DFT results

1. O1 V1 (space group Pmmn, #59): r²SCAN+U+rVV10 E_f -2.15 eV atom⁻¹ [expt.: O1 V1 (face-centred cubic, Fm-3m): formation enthalpy -431.8 kJ/mol, or -2.238 eV/atom (298 K)]
2. Co2 Fe1 Pb3 (space group Pmma, #51): DFT (r2SCAN) E_f 0.34 eV atom⁻¹
3. As1 Bi1 In2 (space group I-42d, #122): DFT (r2SCAN) E_f -0.22 eV atom⁻¹
4. Ba2LaNbO6 (space group C2/m): r²SCAN+rVV10 E_f -3.36 eV atom⁻¹
5. Pd3In (space group Pm-3m): DFT (r2SCAN) E_f -0.47 eV atom⁻¹ [expt.: Pd3In (I4/mmm): formation enthalpy -212.6 kJ/mol (powder, 320 K, liquid-tin solution calorimetry)]
6. Ca2Ni12Si7 (space group P-6): DFT (r2SCAN) E_f -0.56 eV atom⁻¹
7. A15 V3Ge: DFT (r2SCAN) E_f -0.38 eV atom⁻¹ [expt.: formation enthalpy -0.3659 eV/atom (cubic, 298 K)]
8. Y16TaMo15O48 (space group P-1): r²SCAN+U E_f -2.97 eV atom⁻¹
9. Ca7 Pb1 Se16 Sn4 (space group C2/m, #12): HSEsol E_f -1.29 eV atom⁻¹
10. Ba1 Ge3 (space group P63/mmc, #194): DFT (r2SCAN) E_f -0.39 eV atom⁻¹
11. Ge1 Ir3 Np2 (space group P63/mmc, #194): DFT (r2SCAN) E_f -0.80 eV atom⁻¹
12. Mn3 Nd4 Ni1 O12 (space group P-1, #2): r²SCAN+U E_f -2.88 eV atom⁻¹